First-principles data

| Formula | Symmetry | Case | Theory | Result | measured |
|---|---|---|---|---|---|
| ThSi2-type YSi2 | I41/amd | Au substituting for Si, 1 in 20 | r2SCAN | mean density of states in a window of roughly ±0.4 eV centred on E_F 0.390 states/eV per atom | - |
| rhombohedral chromium(III) selenide | - | - | HSEsol | largest on-site spin moment 3.287 μB | ordered moment 2.6 μB (for Cr, 6.5 K, quoted from the magnetic structure study of Adachi et al.) |
| Sc2Se | P63/mmc | Cl_Se center, on 1 of 8 sublattice sites | LDA | substitution energy E_sub -0.2 eV | - |
| LiTl2GaF6 | P-3m1 | (11-20) surface, 8.8 Å film | r2SCAN | electron affinity 2.2 eV | - |